Computed values

Cu2ZnBr4 in No. 111; HSE06 (remark: without LO-TO splitting); maximum zone-center phonon frequency (no LO-TO splitting) 202 cm-1
Nb5Ni in No. 65, (001) in-plane biaxial strain of +2%; r2SCAN; lowest optical phonon frequency at Γ (imaginary shown as negative) 94.77 cm-1
CaSiF6 in No. 225; r²SCAN+D4 (remark: without LO-TO splitting); maximum zone-center phonon frequency (no LO-TO splitting) 721 cm-1
hexagonal CdTe; SCAN; calculated band gap 1.01 eV; vs expt.: CdTe (P63mc): band gap = 1.47 eV (film, UV-Vis absorption)
Na2YBiTe4 in No. 10, (100) in-plane biaxial strain of +2%; WC; mean atomic volume 32.4 Å³/atom
ZnSiPSb in No. 9, (001) in-plane biaxial strain of -0.75%; HISS+SOC; calculated band gap 1.69 eV
Cu3AgCl4 in No. 121; HISS; bulk modulus B 43 GPa
K2TaNb5O16 in P1; r²SCANh; calculated lowest direct bandgap 4.260 eV
C54 TiSi2 in No. 70, (100) in-plane biaxial strain of -1.6%; optB88-vdW; D(E) averaged from about 0.2 eV below to about 0.2 eV above EF 0.357 states/eV per atom
Fe3SnAl2 in No. 123, using the Fe3GaAl2 cell parameters; PBEsol+DMFT; largest persistent d-electron local moment in the paramagnet 0.498 μ_B; highest instantaneous on-site magnetic moment of the d electrons 1.664 μ_B; quasiparticle mass enhancement factor m*/mb 1.554
B4CO4 in I-4, at 2.5 GPa; r2SCAN; relative volume change -0.920 %
L10 NiFe in No. 123, applied [001]–[100] shear of +2.4%; LDA (remark: without LO-TO splitting); maximum zone-center phonon frequency (no LO-TO splitting) 313 cm-1